Ca2V3O8 in C2/m, no. 12
functional: r2SCAN+U
theoretical density: 3.83 g/cm3
signed distance to the hull of all other phases (positive above): 23 meV/atom

Lu2SnTe4 in P63/mmc, no. 194
functional: r2SCAN+rVV10
net magnetization: 0.00 μ_B/atom

Li4Ba5Cd2S9 in R3m
functional: GGA-PBEsol
cell volume per atom: 25.5 A^3/atom

rhombohedral yttrium oxide chloride
functional: HSE
calculated minimum direct band gap: 6.28 eV

double perovskite Sr2LuBiO6
functional: r²SCAN
cell volume per atom: 14.5 A^3/atom

K2PdTe in Cmcm
functional: r²SCAN
cell volume per atom: 31.3 A^3/atom

PH5Cl4 in C2/m, no. 12
functional: r2SCAN+D4
calculated minimum direct band gap: 4.54 eV

Mg3Cd3Mn2Te8 in Pmn21, no. 31
functional: r2SCAN+rVV10
largest local moment: 4.40 μ_B
volume magnetization μ_0M: 0.00 T
energy advantage of parallel spin alignment over the best alternative arrangement: -5 meV per magnetic atom

OsTa4VO3 in Amm2
functional: GGA-PBE
calculated energy gap: 0.00 eV

Tl2Ag3InTe4 in Pmn21, no. 31
functional: GGA-PBEsol
cell volume per atom: 28.7 A^3/atom

Th2SeS3 in P21/m, no. 11, species: S Th2S3, start: crystal
functional: rev-vdW-DF2
mass fraction released as S in the first step: 1.5 %
mass loss as Th2S3 in the first decomposition step: 26.3 %

barium hypomanganate in R-3m, no. 166
functional: GGA-PBE
theoretical density: 5.20 g/cm3
signed distance to the hull of all other phases (positive above): -125 meV/atom
cohesive energy: 5.30 eV per atom
measured: density = 5.25 g/cm³

iron(III) arsenate in Pc, no. 7
functional: r2SCAN+U
formation energy per atom: -1.50 eV per atom
measured: FeAsO4 (P21/c): formation enthalpy = -899 kJ/mol (298.15 K, calorimetry)

CaMg2As2 in P-3m1, no. 164
functional: r²SCAN
net magnetization: 0.00 μ_B/atom

cobaltic fluoride in Imma, no. 74
functional: r2SCAN+U fit to orders, Monte Carlo
antiferromagnetic ordering temperature T_N by total-energy mapping: 419 K
measured: CoF3 (rhombohedral): Néel temperature = 460 K (G-type)

SrAg2SiS4 in I222, no. 23
functional: r²SCAN
theoretical density: 4.34 g/cm3
signed distance to the hull of all other phases (positive above): -15 meV/atom
cohesive energy: 4.02 eV per atom
measured: SrAg2SiS4 (tetragonal, I-42m): density = 4.379 g/cm³ (X-ray density)

Rb3AuPb4 in Pmmn
functional: HSE
calculated energy gap: 0.67 eV

LiMgP in R-3m, no. 166
functional: LAK
net magnetization: 0.00 μ_B/atom

monopotassium sulfate in P21, no. 4
functional: r²SCAN
formation energy per atom: -1.66 eV per atom
measured: KHSO4 (Pbca): formation enthalpy = -1158 kJ/mol (298.15 K)

MnIF7 in P4/nmm, no. 129
functional: r²SCAN
cell volume per atom: 14.3 A^3/atom

GaIBr2 in C2/m, no. 12
functional: r2SCAN+D4
cell volume per atom: 38.1 A^3/atom

PbThF6 in P321, no. 150
functional: r²SCAN
formation energy per atom: -3.73 eV per atom

BaV2ReO8 in P-3m1, no. 164
functional: r²SCAN
net magnetization: 0.00 μ_B/atom

Y2Mn3Ru in R-3m, no. 166
functional: r²SCAN
theoretical density: 6.56 g/cm3
cohesive energy: 4.23 eV per atom
electronic density of states at the Fermi level N(E_F): 0.68 per eV per atom

Mn2BiSb in P63/mmc, no. 194
functional: r²SCAN
largest local moment: 4.17 μ_B
Fermi-level spin polarization magnitude: 73 %
energy advantage of parallel spin alignment over the best alternative arrangement: 76 meV per magnetic atom

LaIr2Si2 in I4/mmm, no. 139
functional: r²SCAN
shear elastic modulus: 108 GPa
Young's modulus E: 264 GPa

Li2BeO2 in Ibam, no. 72
functional: r²SCAN
formation energy per atom: -2.34 eV per atom

Ca2FeN2 in Ibam, no. 72
functional: r²SCAN
formation energy per atom: -0.62 eV per atom

Ba2LuO3F in Pnma, no. 62
functional: the Bethe-Salpeter equation (on r2SCAN's bands)
lowest singlet exciton binding energy from the Bethe–Salpeter equation: 0.439 eV
splitting between the lowest singlet and the first non-dark singlet: 2 meV

B3 aluminum monophosphide
functional: HSE
cell volume per atom: 20.6 A^3/atom

Ta2Ru5AlB2 in P4/mbm, no. 127
functional: GGA-PBE
formation energy per atom: -0.59 eV per atom

Tl2Zn3Se4 in C222
functional: HSE
calculated energy gap: 1.86 eV